Computed values

Sn$_{2}$MgCl$_{6}$ [#12] by r²SCAN+rVV10 => volume per atom 26 Å3/atom
Cd$_{2}$Hg$_{4}$SeTe$_{5}$ [#8] by PET-MAD-S 1.6 (machine-learned potential) (remark: without LO-TO splitting) => maximum zone-center phonon frequency (no LO-TO splitting) 158 cm⁻¹
Ni$_{2}$Pt$_{3}$CoSi$_{3}$ [#44] by r²SCAN => volume per atom 13 Å3/atom
ZrY$_{2}$C$_{3}$ [#164] by r²SCAN => volume per atom 15 Å3/atom
In$_{4}$PdSc$_{5}$ [#123] by GGA-PBEsol (remark: doubtful: the average over energy may be far from the value at the Fermi level itself, and can even change the other way) => density of states within about 0.2 eV of the Fermi energy 0.806 states/eV per atom
CoFe$_{3}$Si$_{4}$ [#146], (0001) biaxial strain, ε = +1.2% by r²SCAN (remark: doubtful) => volume per atom 11 Å3/atom
In$_{3}$Cs [#119], -1.5% axial strain in the [001] direction by PET-OMAD-S (machine-learned potential) => volume per atom 34 Å3/atom; vs observed: unstrained In3Cs (I-4m2): volume = 34.77 Å³/atom (diffraction)
rhombohedral bismuth ferrite, (11-20) biaxial strain, ε = +2% by HSE => volume per atom 13 Å3/atom; vs observed: unstrained BiFeO3 (R3c): volume = 12.47 Å³/atom (295 K, diffraction)
CrPd$_{2}$Te$_{4}$ [#12], two-up, two-down spin sequence by GGA-PBEsol => largest single-site spin moment (m$_{max}$) 2.626 μ_B, magnetic energy difference ΔE vs. the FM-start calculation 13.12 meV per Cr atom, density of states within about 0.4 eV of the Fermi energy 0.616 states/eV per atom
Ni$_{3}$CoBa$_{2}$P$_{8}$ [#115] by r²SCAN => crystal density 5.166 g/cm3, avg. NN distance r$_{NN}$ 2.341 Å, unit cell dimension a 6.526 Å, unit-cell parameter c 5.717 Å, mean Co-site bond distance (CN = 4) 2.166 Å
InPd$_{2}$RuMg$_{3}$Ge$_{2}$ [#38] by AM05 => density of states within about 0.2 eV of the Fermi energy 0.430 states/eV per atom
Zn$_{3}$AuPdNi [#139], (110) biaxial strain, ε = -0.75% by HSE => density of states within about 0.4 eV of the Fermi energy 0.240 states/eV per atom, E$_{strained}$ − E$_{unstrained}$ 0.990 meV per atom, average in-plane stress (tensile positive) -1.259 GPa
BaZrO3 [I4/mcm] by WC (remark: doubtful: it includes the strain energy of another functional's geometry) => ΔE$_{f}$ -3.5 eV per atom; vs observed: BaZrO3 (Pm-3m): formation enthalpy = -1779.5 kJ/mol (298 K)
SbGa$_{3}$P$_{4}$ [#156] by r²SCAN => crystal density 4.163 g/cm3, avg. NN distance r$_{NN}$ 2.390 Å, unit cell dimension a 3.854 Å, unit-cell parameter c 14.10 Å, mean Sb-site bond distance (CN = 4) 2.766 Å
Pb$_{2}$CaS$_{3}$ [#164] by HSE => crystal density 5.960 g/cm3, avg. NN distance r$_{NN}$ 2.924 Å, unit cell dimension a 4.154 Å, unit-cell parameter c 10.27 Å, mean Pb-site bond distance (CN = 6) 2.983 Å
GaW$_{2}$C [#166], in the unit cell of Nb$_{2}$GaC by GGA-PBEsol => density of states within about 0.2 eV of the Fermi energy 0.912 states/eV per atom, average Fermi velocity 3.989 10⁵ m/s, c$_{11}$ 211.7 GPa, c$_{12}$ 107.0 GPa, c$_{13}$ 112.9 GPa, c$_{33}$ 221.8 GPa
CuMgSb$_{2}$ [#129] by OFR2 => density of states within about 0.2 eV of the Fermi energy 0.425 states/eV per atom
GaAl$_{3}$BP$_{5}$ [#8], -1% axial strain in the [001] direction by HSE => volume per atom 18 Å3/atom
L12 Co$_{3}$Pt, in the unit cell of PtCu$_{3}$ by r²SCAN => magnetization M 1.6 μB/atom
InMnAgTe$_{3}$ [#8], all spins aligned parallel by GGA-PBEsol => largest single-site spin moment (m$_{max}$) 4.131 μ_B
Al$_{4}$GaN$_{2}$P$_{3}$ [#119], +1% axial strain in the [001] direction by HSE => avg. transverse strain ε$_{T}$ -0.315 %
Ag$_{2}$S$_{3}$ [#43] by r²SCAN => volume per atom 24 Å3/atom
Ga2AlAs3 [Cm] by HSE => theoretical VBM–CBM gap 1.5 eV
NiPt$_{2}$Fe$_{3}$Mn$_{2}$ [#25], under an applied pressure of 6 GPa by GGA-PBEsol (remark: not the ground state; doubtful: it relaxed to a cell whose proportions differ from the given one's by over 8%) => magnetization M 0.8 μB/atom
C$_{28}$H$_{24}$N$_{2}$O$_{4}$Se$_{4}$ [#2] by rVV10 (remark: doubtful) => hole conductivity effective mass (directional harmonic mean) 4.232 m₀
Mo$_{3}$W$_{4}$ [#139] by r²SCAN+rVV10 (remark: doubtful) => density of states within about 0.2 eV of the Fermi energy 0.441 states/eV per atom
NiCu$_{3}$Se$_{2}$S$_{2}$ [#35] by WC => theoretical VBM–CBM gap 0.0 eV
CdCsCO$_{3}$F [#187] by BLYP => ΔE$_{f}$ -1.7 eV per atom
In$_{2}$YRbBr$_{6}$ [#146] by HSE => theoretical VBM–CBM gap 4.1 eV
SiBi$_{4}$Se$_{7}$ [#164] by r²SCAN+rVV10 => unit cell dimension a 4.091 Å, unit-cell parameter c 22.77 Å, crystal density 7.128 g/cm3, avg. NN distance r$_{NN}$ 2.847 Å
MoSn2S2Se4 [C2/m] by LAK => magnetization M 0.2 μB/atom
GaOs$_{2}$W [#123] by GGA-PBEsol => c$_{13}$ 281.0 GPa, c$_{33}$ 375.9 GPa, c$_{44}$ 168.4 GPa, Poisson's ratio (Voigt–Reuss–Hill average) 0.329, polycrystalline longitudinal sound velocity 5.064 km/s, polycrystalline shear wave velocity 2.554 km/s